Computed values

compound; space group; case; functional; remark; calculated bandgap energy [eV]; observed
GeLi2O6Te; R3, No. 146; under biaxial strain of -1% in the (0001) plane; LAK; -; 2.86; unstrained GeLi2O6Te (R3): band gap 4.65 eV (powder, diffuse reflectance)
HfSe2; P-3m1, No. 164; keeping the HfS2 lattice; PBE+D3(BJ); -; 0.00; unstrained HfSe2 (P-3m1): band gap 1.0 eV (295 K, scanning tunnelling spectroscopy)
ScN; F-43m; on the lattice of InN; DFT-PBE; -; 2.37; unstrained ScN (Fm-3m): band gap 0.9 eV
CrNbS4; P-6m2, No. 187; -; DFT-PBE; doubtful; 0.00; -
Cd2Pb3Se2Te3; Cm, No. 8; -; DFT-r2SCAN; -; 1.22; -
Ba2CaS6W; I4/m, No. 87; under biaxial strain of +1% in the (100) plane; DFT-PBEsol; -; 0.23; -
Ta3VO10; Pm; at 20 GPa; r2SCANh; -; 2.78; -
In4SSb2Te8; C2/m, No. 12; -; rVV10; -; 0.00; -
HfGeSi2O8; Imm2; -2% biaxial strain in the (001) plane; HSE06@PBE; -; 4.69; -
NbO4W; P-6m2, No. 187; -; vdW-DF2; -; 0.00; -
H6KLuZn; P3m1, No. 156; -; HSE06@PBE; -; 2.03; -
Sr2NCl; R-3m; -1% biaxial strain in the (0001) plane; HSE06@PBE; -; 3.00; -
W3MoO12; Pmm2; +1.5% biaxial strain in the (100) plane, other dimensions held; HSE06@PBE; -; 1.97; -
FeMn; P4/mmm, No. 123; under biaxial strain of -4.5% in the (100) plane; DFT-r2SCAN; doubtful; 0.00; -
Bi4SSe5; -; isolated sheet; DFT-r2SCAN; -; 1.27; -
AsIMg2; R3m, No. 160; -; GW (G0W0@PBE); -; 1.73; -
AsBaCdF; P4/nmm, No. 129; -; HSE06@PBE; -; 1.64; -
AlGa2Sb3; P3m1, No. 156; -; PBEsol+D3(BJ); doubtful: the gap is so narrow that the bands may be crossed or inverted; 0.08; -
Ge2SSe; -; isolated sheet, uniaxial strain of +0.5% in the sheet plane, transverse to the shortest primitive vector; HSE06@PBE; -; 1.44; -
Cl6CsGe2Rb; P4/mmm, No. 123; -; HSE06@PBE; -; 1.20; -
ZrRuSi; P-62m; -; DFT-PBEsol; -; 0.00; band gap 0 eV (Fe2P type, a metal, no gap)
PdPtV6; P4/mmm, No. 123; under biaxial strain of +1% in the (001) plane; DFT-r2SCAN; -; 0.00; -
BiTl; P4/mmm, No. 123; -; DFT-r2SCAN; -; 0.00; -
MgZn3S4; Pm-3m; at 2.5 GPa; DFT (LDA); -; 0.00; Zn0.75Mg0.25S (alloy, P63mc): band gap 3.95 eV (film, 300 K, optical transmission)